Computed values

formula	symmetry	case	method	remark	volume [Å³ per atom]	measured
CoPt₂Ni₃Si₆	P4mm	-0.5% uniaxial strain along [110]	PBEsol	-	12.4	-
Cu₂HgGeSTe₃	Cm	-	PBEsol	-	25.7	-
Sc₂S₂Te	Immm	-	AM05	-	24.4	-
Hf₃S₅Te	P3m1	-	BEEF-vdW	-	25.6	-
Pd₂ScTe₃	P3̄m1	-	TM	doubtful: it relaxed to a cell whose proportions differ from the given one's by over 8%	23.2	-
Pb3SrTa2S9	P-3m1	-	MACE-MPA-0 (machine-learned potential)	-	28.1	-
SiO2	P6322	-0.8% uniaxial strain along [0001]	non-SCC DFTB (tight binding)	-	14.7	unstrained SiO2 (P3221): volume 12.56 Å³/atom (diffraction)
gamma-TiAl	P4/mmm	-	SCAN+rVV10	-	16.0	-